compound & space group & observed & functional & result \\
\hline
VS$_{2}$ & P6$_{3}$mc, no. 186 & - & r2SCAN+rVV10 & calculated least direct gap 0.77 eV \\
MnSb2O4 & P42/mbc & band gap 2.65 eV (optical band gap) & r2SCAN+U & calculated least direct gap 1.90 eV; calculated band gap with spin-orbit coupling 1.88 eV \\
C7H7LaN2O8 & P-1 & - & r2SCAN+rVV10 & calculated least direct gap 3.18 eV \\
Mn$_{2}$IBr$_{3}$ & P$\bar{3}$m1, no. 164 & - & r2SCAN+U+rVV10 & calculated least direct gap 3.08 eV; calculated band gap with spin-orbit coupling 2.88 eV \\